First-principles data

formula	space group	system	experiment	theory	remark	result
LiCN₂H	R3	-	-	DFT (r2SCAN)	without LO-TO splitting	highest zone-center phonon 3441 cm⁻¹
TaH₂ (tantalum dihydride)	Pnma	-	-	DFT (r2SCAN)	-	formation energy -0.11 eV per atom
Cu1 La2	Cmcm	-	-	DFT (r2SCAN)	-	volume 30.1 Å³ per atom
MgIn2Te	P4/mmm	-	-	r2SCAN+rVV10	-	magnetic moment 0.00 μB per atom
Co1 Na1 Pt2 Si2	Cmmm	-	-	a learned potential, harmonic, on a structure that the potential relaxed and DFT didn't	-	lowest optical phonon at Γ (negative if imaginary) by a learned potential 69 cm⁻¹; highest phonon at Γ without the LO shift by a learned potential 432 cm⁻¹; lowest phonon among the waves that double the cell (negative if imaginary) by a learned potential -101 cm⁻¹; most imaginary phonon (negative, or 0 if there is none) by a learned potential -101 cm⁻¹; top of the phonon spectrum by a learned potential 466 cm⁻¹
LiSbS2	Fdd2	-	-	DFT (r2SCAN)	-	formation energy -0.76 eV per atom
rutile magnesium difluoride	P4₂/mnm	-	volume 10.87 Å³/atom (diffraction)	DFT-PBEsol	-	volume 11.0 Å³ per atom
Cl1 Se2 Sn2 Tl1	Pmn2₁	-	-	DFT (r2SCAN)	-	hole mass in the heaviest direction 35.11 mₑ; holes' distance to the next band at their edge 0.06 eV; electrons' least distance to the next band, among the states near their edge 0.18 eV; holes' least distance to the next band, among the states near their edge 0.02 eV; mean hole mass within the layers in r2SCAN 0.15 mₑ
Cd1 In1 Pd2	Fm-3m	-	-	DFT (r2SCAN)	-	magnetic moment 0.00 μB per atom
Te1 Th2	I4/mmm	-	-	r2SCAN+rVV10	-	volume 31.7 Å³ per atom
ReB2-type osmium diboride	-	-	-	DFT-PBEsol	-	formation energy -0.23 eV per atom
Bi1 In1 Te2	R-3m	-	-	hybrid DFT (HSE06)	-	formation energy -0.28 eV per atom
Cu2 K1 S4 Ta1	P2	gap: own, wavelength: 589, thickness: 500	-	r2SCAN+rVV10 with independent particles and r2SCAN+rVV10's gap	-	electronic permittivity by independent particles 5.65
La7 Lu1	P6₃/mmc	-	-	DFT-PBEsol	-	mean linear thermal expansion at 300 K in the full quasi-harmonic approximation by PBEsol 8.0 10⁻⁶/K; share of the other modes' expansion at 300 K that stiffening modes cancel, by PBEsol 7 %
H1 La1 O1 Se1	P2₁/m	-	-	the static χ⁽²⁾, static, by perturbation theory	-	static d for like polarisations in the best direction 0.00 pm/V; powder's static d 0.00 pm/V
Ga2 Pb1 S4	I4	-	-	r2SCAN+rVV10	-	volume 23.1 Å³ per atom
H2 Li1 Pt1	R-3m	-	-	DFT (r2SCAN)	-	lowest plasma frequency of any direction 0.58 eV; highest plasma frequency of any direction 6.83 eV; root-mean-square Fermi velocity 8.66 10⁵ m/s; resistivity times mean free path 14.1 10⁻¹⁶ Ω m²; resistivity times mean free path, along the best axis 9.4 10⁻¹⁶ Ω m²; spin polarisation of the current, negative for the minority spin 0.0 %
Ge1 Hg3	R-3m	-	-	r2SCAN+rVV10, for the best-conducting or the mean polarisation	-	energy of the lowest plasmon for the best-conducting or the mean polarisation 10.83 eV
SrCu2Ga	R-3m	wavelength: 633, thickness: 10	-	r2SCAN+rVV10, for the best-conducting or the mean polarisation	-	energy of the lowest plasmon for the best-conducting or the mean polarisation 3.26 eV
O11 Ta5	P-4m2	-	-	r2SCAN+rVV10	-	width of the clear window above the lowest plasmon 1.61 eV; width of the hyperbolic range of photon energy 1.20 eV; chroma C* 36; lightness L* 52; redness a* 24; yellowness b* 27
RbH	P63/mmc	-	-	hybrid DFT (HSE06)	-	magnetic moment 0.00 μB per atom
Ba1 H1 I1 S1	R3m	-	-	GLLB-SC	-	computed band gap in GLLB-SC 6.89 eV
BeThO3	P21/m	-	-	r2SCAN+rVV10	-	density 7.83 g/cm³; energy above competing phases 242 meV/atom; cohesive energy 7.29 eV/atom
MoO₃ (molybdic anhydride)	Pmc2₁	-	-	derived from perturbation theory for the dielectric response (r2SCAN)	-	largest principal refractive index 2.62; largest principal Born charge of Mo 10.44 e
Ge1 N6 Th2 W1	R3	-	-	DFT (r2SCAN)	-	energy above competing phases 132 meV/atom
CuI (copper monoiodide)	Cmcm	-	-	an optimally tuned hybrid (PBE-based)	-	tuned share of exact exchange at short range 28.2 %; spread of the Wannier function that it's tuned on 0.56 Å²
Ca5Hg3O4Br8	Pm	-	-	r2SCAN+rVV10	-	change of the mean refractive index with pressure 21.81 10⁻³ per GPa; largest stress-optic coefficient 28.6 per TPa; largest acousto-optic figure of merit for longitudinal sound 27.21 10⁻¹⁵ s³/kg; largest Brillouin figure n⁷p²/ρv 598.9 10⁻⁹ m² s/kg
CsBrF2	P4/mmm	-	-	DFT (r2SCAN)	-	computed least direct gap 3.03 eV
B4 Lu1 Nb1	P6/mmm	-	-	DFT (r2SCAN)	-	magnetic moment 0.00 μB per atom
Cl1 Dy1 S1	Pmmn	temperature: 300	-	Boltzmann equation in r2SCAN+rVV10	-	mean lattice thermal conductivity at 300 K by the Boltzmann equation in r2SCAN 4.66 W/(m K); lattice thermal conductivity in its worst direction at 300 K by the Boltzmann equation in r2SCAN 0.81 W/(m K); ratio of the lattice thermal conductivity in r2SCAN with dispersion forces at 300 K in the best direction to that in the worst 8.5; mean width of the phonons, as a share of their frequency, in r2SCAN with dispersion forces at 300 K 1.7 %; share of the lattice thermal conductivity that is tunnelling between modes at 300 K by the Boltzmann equation in r2SCAN 2 %
Rb1 S2 Sb1	C2/c	-	-	DFT (r2SCAN)	-	static dielectric constant 14.7
Cs1 Na1 S4 Sb2	P2/c	-	-	r2SCAN+rVV10	-	shear modulus 8.6 GPa; Young's modulus 22.6 GPa